{"compound": "SrCa15LaCu31O64", "space_group": "P1", "method": "r2SCAN+U", "theoretical electronic band gap [eV]": 0.5}
{"compound": "CsK2Sc9Te12", "space_group": "P-31m", "method": "r2SCAN+rVV10", "theoretical electronic band gap [eV]": 0.0}
{"compound": "Ag2SnCl6", "space_group": "R-3", "method": "HSE06", "theoretical electronic band gap [eV]": 3.2}
{"compound": "K15MgIn15SnO32", "space_group": "Cm", "method": "HSE06", "theoretical electronic band gap [eV]": 3.1}
{"compound": "NbPdTe4", "space_group": "P4/mcc", "method": "r2SCAN+rVV10", "theoretical electronic band gap [eV]": 0.0}
{"compound": "LiBa8Al12AsO24", "space_group": "P-43m", "method": "r2SCANh", "theoretical electronic band gap [eV]": 1.6}
{"compound": "SbB3N3Br3", "space_group": "Pmn21", "system": "start: r²SCAN", "method": "GW (G0W0@r2SCAN)", "theoretical electronic band gap [eV]": 4.2}
{"compound": "MgHf2TiN4", "space_group": "P4/mmm", "method": "r2SCAN", "theoretical electronic band gap [eV]": 0.0}
{"compound": "Mg7Ga8SnSe12S8", "space_group": "Pm", "system": "no spin", "method": "HSE06+D3", "theoretical electronic band gap [eV]": 0.3}
{"compound": "Tm3B5O12", "space_group": "Pmna", "method": "HSE06", "remark": "4f levels left out", "theoretical electronic band gap [eV]": 7.2}
{"compound": "BeZn2Si3As6", "space_group": "C2", "method": "DD-RSH-CAM with spin-orbit coupling", "theoretical electronic band gap [eV]": 1.7}
{"compound": "RuSi", "space_group": "Cmcm", "measured": "RuSi (P213): band gap 0.31 eV (activated resistivity)", "method": "HSE06", "theoretical electronic band gap [eV]": 0.0}
{"compound": "HoNi2B2", "space_group": "C2/c", "method": "r2SCAN", "remark": "4f levels left out", "theoretical electronic band gap [eV]": 0.0}
{"compound": "Ba4TcO6", "space_group": "P4/mmm", "method": "HSE06", "theoretical electronic band gap [eV]": 2.4}
{"compound": "Mg3Sc2Al8Te8S10", "space_group": "R-3m", "method": "HSE06+D3", "theoretical electronic band gap [eV]": 2.7}
{"compound": "RhCu3Be4", "space_group": "P4/mmm", "method": "r2SCAN", "theoretical electronic band gap [eV]": 0.0}
{"compound": "Ba7AgNb16O48", "space_group": "Pm", "method": "r2SCANh", "theoretical electronic band gap [eV]": 1.5}
{"compound": "ordered WTe1.5Se0.5", "space_group": "P63/mmc", "method": "HSE06", "theoretical electronic band gap [eV]": 1.2}
{"compound": "CsAlSe2", "space_group": "C2/c", "method": "r2SCAN", "theoretical electronic band gap [eV]": 3.1}
{"compound": "PbSeO4", "space_group": "C2/c", "measured": "PbSeO4 (P21/c): band gap 4.3 eV (powder, diffuse reflectance)", "method": "an optimally tuned hybrid with spin-orbit coupling", "theoretical electronic band gap [eV]": 4.9}
{"compound": "Ba10Au3I17", "space_group": "P21/m", "method": "HSE06", "theoretical electronic band gap [eV]": 2.1}
{"compound": "Ac2O2Te", "space_group": "I4/mmm", "method": "HSE06", "theoretical electronic band gap [eV]": 3.0}
{"compound": "GaAl2As3", "space_group": "Cc", "method": "HSE06", "theoretical electronic band gap [eV]": 2.1}
{"compound": "IrVO4", "space_group": "I41md", "method": "HSE06", "theoretical electronic band gap [eV]": 0.3}
{"compound": "ordered LiSrSb0.75As0.25", "space_group": "Pm", "method": "DD-RSH-CAM with spin-orbit coupling", "theoretical electronic band gap [eV]": 1.3}
{"compound": "Hf16Zr7Ge8MoO64", "space_group": "P-42m", "method": "HSE06", "theoretical electronic band gap [eV]": 2.9}
{"compound": "La2IrTe", "space_group": "R-3m", "method": "r2SCAN+rVV10", "theoretical electronic band gap [eV]": 0.0}
{"compound": "Hg5Cd12GeSe6S12", "space_group": "Cm", "system": "NM calculation", "method": "r2SCAN+rVV10", "theoretical electronic band gap [eV]": 0.5}
{"compound": "Tl2GeO3", "space_group": "Cmce", "method": "HSE06", "theoretical electronic band gap [eV]": 3.0}
{"compound": "HfZr3N4", "space_group": "Pm-3m", "method": "r2SCAN", "theoretical electronic band gap [eV]": 0.0}
{"compound": "Al2SnS4", "space_group": "Pnna", "method": "HSE06", "theoretical electronic band gap [eV]": 2.4}
{"compound": "AlSiTe", "space_group": "R-3m", "method": "HSE06", "theoretical electronic band gap [eV]": 1.5}